DFT results

* K2NdP2S7 [P21/c]: r²SCAN+rVV10 mean atomic volume 25.1 Å³ per atom; vs expt.: volume = 25.19 Å³/atom (diffraction)
* Ni2Sc2Si [C2/c]: r²SCAN mean atomic volume 15.2 Å³ per atom
* AgMg2PuO6 [R3]: r²SCAN mean atomic volume 12.2 Å³ per atom
* Ge4Hf2Nb3 [Pnma]: r²SCAN mean atomic volume 17.3 Å³ per atom
* Br5CaK2Li [Cmc21]: r²SCAN+rVV10 mean atomic volume 30.1 Å³ per atom
* AlGeLa4 [F-43m]: r²SCAN mean atomic volume 31.6 Å³ per atom
* Ba3Ge4Rh4 [I-43m]: r²SCAN mean atomic volume 22.2 Å³ per atom
* Al4AuGe2La [R-3m]: r²SCAN mean atomic volume 20.8 Å³ per atom
* Se4Ti2Zn [Fd-3m]: r²SCAN mean atomic volume 21.9 Å³ per atom
* Rh4PdPt4 [I4/mmm]: r²SCAN mean atomic volume 14.7 Å³ per atom
* Al3PdZn [Cmce]: r²SCAN mean atomic volume 15.9 Å³ per atom
* CrGaO6W [P42nm]: r²SCAN+U mean atomic volume 10.4 Å³ per atom
* BaIn2Si2 [Cmcm]: r²SCAN mean atomic volume 27.4 Å³ per atom
* C6H7IO3 [P21]: r²SCAN+rVV10 mean atomic volume 10.5 Å³ per atom; vs expt.: volume = 11.40 Å³/atom (298 K, diffraction)
* Cs2BaCeSe4 [P2/m]: r²SCAN+rVV10 mean atomic volume 36.7 Å³ per atom
* IrLi4O5 [P-1]: r²SCAN mean atomic volume 8.8 Å³ per atom